Simulation summary

orthorhombic ordered In0.25Ga0.75As0.5Sb0.5 [Fmm2] / PET-MAD-S 1.6 (machine-learned potential) / V/N 27 Å3/atom
SbAsO4 [P21/m] / PBE+D3(BJ) / V/N 15 Å3/atom [experimental value: volume 14.65 Å³/atom (diffraction)]